formula	symmetry	case	method	remark	result	experimental value
GaTlTeSe	Ima2	-	WC	doubtful: the gap is so narrow that the bands may be inverted	direction-averaged hole mass mh (harmonic mean) 0.387 mₑ	-
Ni4MgCaO8	I-4	-	PBE	doubtful: the gap is so narrow that the bands may be inverted	direction-averaged hole mass mh (harmonic mean) 2.109 mₑ	-
InAlB10As12	Cm	-	r2SCAN	-	direction-averaged hole mass mh (harmonic mean) 0.296 mₑ	-
3R-WS2	R3m	sheet, number of layers: 3	PBE	-	direction-averaged hole mass mh (harmonic mean) 0.777 mₑ	-
AlIn2ScN4	Pmmm	-	PBE	doubtful	direction-averaged hole mass mh (harmonic mean) 0.504 mₑ	-
Ge4S2TeSe	Pc	-	GLLB-SC	-	direction-averaged hole mass mh (harmonic mean) 0.261 mₑ	-
BiSbSe2I2	Pmc21	-	PBE+D3(BJ)	doubtful	direction-averaged hole mass mh (harmonic mean) 0.620 mₑ	-
LiS	P63/mmc	-	PBE	-	direction-averaged hole mass mh (harmonic mean) 0.887 mₑ; maximum zone-centre vibrational frequency of the computational cell 447.6 cm-1	-
GaAlSc2Mg2O8	Pm	-	PBEsol	doubtful	direction-averaged hole mass mh (harmonic mean) 2.008 mₑ	-
orthorhombic GeS	-	-	rSCAN	-	direction-averaged hole mass mh (harmonic mean) 0.477 mₑ	hole mass 2.44 m_e (orthorhombic layered, along c, 77 K, ARPES)
BiSbSeS2	R3m	-	rev-vdW-DF2	-	direction-averaged hole mass mh (harmonic mean) 0.354 mₑ; mixing energy relative to BiSbS3 and BiSbSe3 in the R3m structure -11.25 meV atom⁻¹	-
Ga2TeSe	P6_3mc	sheet, layer number N = 1	PBE+D3	-	direction-averaged hole mass mh (harmonic mean) 0.191 mₑ	-
Al4As3P	P-43m	-	PBE	-	direction-averaged hole mass mh (harmonic mean) 0.254 mₑ; Voigt–Reuss–Hill shear modulus 41.52 GPa; polycrystalline Young's modulus (Hill) 104.2 GPa; maximum zone-centre vibrational frequency of the computational cell 384.8 cm-1; mixing energy relative to AlP and AlAs in the F-43m structure 5.929 meV atom⁻¹; Poisson's ratio (Voigt–Reuss–Hill average) 0.255	-
NbBiCs4Br3Cl9	Cm	-	PBE	-	direction-averaged hole mass mh (harmonic mean) 3.103 mₑ; mixing energy relative to Cs4BiNbBr12 and Cs4BiNbCl12 in the R-3m structure 3.725 meV atom⁻¹	-
PdK2Br4	P4/mmm	-	LDA	doubtful	direction-averaged hole mass mh (harmonic mean) 3.229 mₑ	-
GaCsS2-mC16	-	-	PBEsol	-	direction-averaged hole mass mh (harmonic mean) 1.952 mₑ; Voigt–Reuss–Hill shear modulus 7.88 GPa; polycrystalline Young's modulus (Hill) 20.28 GPa; Poisson's ratio (Voigt–Reuss–Hill average) 0.287; longitudinal wave velocity of the polycrystalline aggregate 2.689 km s⁻¹; vt (polycrystal) 1.469 km s⁻¹	-
α-PtO2	P-3m1	sheet, 2 layers	vdW-DF-C09	-	direction-averaged hole mass mh (harmonic mean) 1.874 mₑ	-
MoWSSe3	Cm	sheet, number of layers: 2	PBE+D3(BJ)	-	direction-averaged hole mass mh (harmonic mean) 1.229 mₑ	-
In2TeSe	Pmn2_1	-	TPSS	-	direction-averaged hole mass mh (harmonic mean) 0.558 mₑ	-
GaAl4InN6	Cm	-	PBE+D3(BJ)	doubtful	direction-averaged hole mass mh (harmonic mean) 1.289 mₑ	-
Tl3NSeS2	Cm	-	PBE	doubtful: the gap is so narrow that the bands may be inverted	direction-averaged hole mass mh (harmonic mean) 0.908 mₑ	-
2H-WTe2	P6_3/mmc	sheet, number of layers: 2	PBE	-	direction-averaged hole mass mh (harmonic mean) 0.416 mₑ	-
Sb4SeS2Te3	P1	-	LDA	doubtful: the gap is so narrow that the bands may be inverted	direction-averaged hole mass mh (harmonic mean) 0.182 mₑ	-
SnGeF4	C222_1	-	PBEsol	-	direction-averaged hole mass mh (harmonic mean) 1.764 mₑ; mixing energy relative to SnF2 and GeF2 in the P41212 structure -1.146 meV atom⁻¹	-
Zn2CdMg3O6	Cm	-	PBEsol	doubtful	direction-averaged hole mass mh (harmonic mean) 1.287 mₑ	-
SnTi2HfO8	Imm2	-	RPBE	-	direction-averaged hole mass mh (harmonic mean) 2.198 mₑ; mixing energy relative to HfTi3O8 and HfSn3O8 in the Immm structure 16.92 meV atom⁻¹	-
ZrSn2S6	C2/m	sheet, 1 layer	LDA	-	direction-averaged hole mass mh (harmonic mean) 0.313 mₑ	-
Sb4S3Se3	Pm	-	PBE+D3(BJ)	-	direction-averaged hole mass mh (harmonic mean) 0.607 mₑ	-
ScCdInO4	R3m	-	PBE	doubtful	direction-averaged hole mass mh (harmonic mean) 2.344 mₑ	-
Li10PNCl4	Pm	-	PBE	doubtful	direction-averaged hole mass mh (harmonic mean) 0.812 mₑ	-
Sn2S3Se	Cm	sheet, number of layers: 4	PBE+D3(BJ)	doubtful: the cell may not be fully relaxed	direction-averaged hole mass mh (harmonic mean) 0.474 mₑ	-
AgSbBr4	P2/m	-	SCAN	doubtful	direction-averaged hole mass mh (harmonic mean) 1.540 mₑ	-